MgIn2S4 (magnesium indium sulfide) (Imma, no. 74) was studied in rVV10, where its calculated band gap equals 0.8 eV.
Cr2(SO4)3 (chromium(III) sulfate) (R-3, no. 148) was studied in HSE06+D3 (remark: D3 may have made this false), where its spin moment of Cr equals 2.44 μB.
Within LDA, K2Mg(CO3)2 (potassium magnesium carbonate) (R-3m, no. 166) is found to have an elastic constant C33 of 72.2 GPa, an elastic constant C44 of 8.0 GPa and an elastic constant C66 of 68.3 GPa.
Within LAK, rock-salt sodium chloride is found to have a bulk modulus of 32 GPa. In the lab, NaCl (Fm-3m) shows a bulk modulus of 25 GPa (B1 rock salt, 300 K, earlier elasticity measurements).
Within r2SCAN+rVV10, ThRh3 (Pm-3m, no. 221) is found to have a lattice constant a of 4.086 Å. Measurements on ThRh3 (Pm-3m) find a = 4.11 Å (AuCu3 type, polycrystal, 298 K, about 2% off stoichiometry, Rh-poor, X-ray powder diffraction).
Within r2SCAN, LaSbS2Br2 (P21/c, no. 14) is found to have a cohesive energy of 4.02 eV per atom.
CaZn2P2 (P-3m1, no. 164) (on the r2SCAN structure) was studied in DD-r2SCANH with spin-orbit coupling, where its calculated band gap equals 1.6 eV.
D88 pentatitanium trisilicide was studied in r2SCAN+D4, where its lattice constant a equals 7.430 Å and its lattice constant c equals 5.095 Å. Experiment gives it a = 7.465 Å (hexagonal).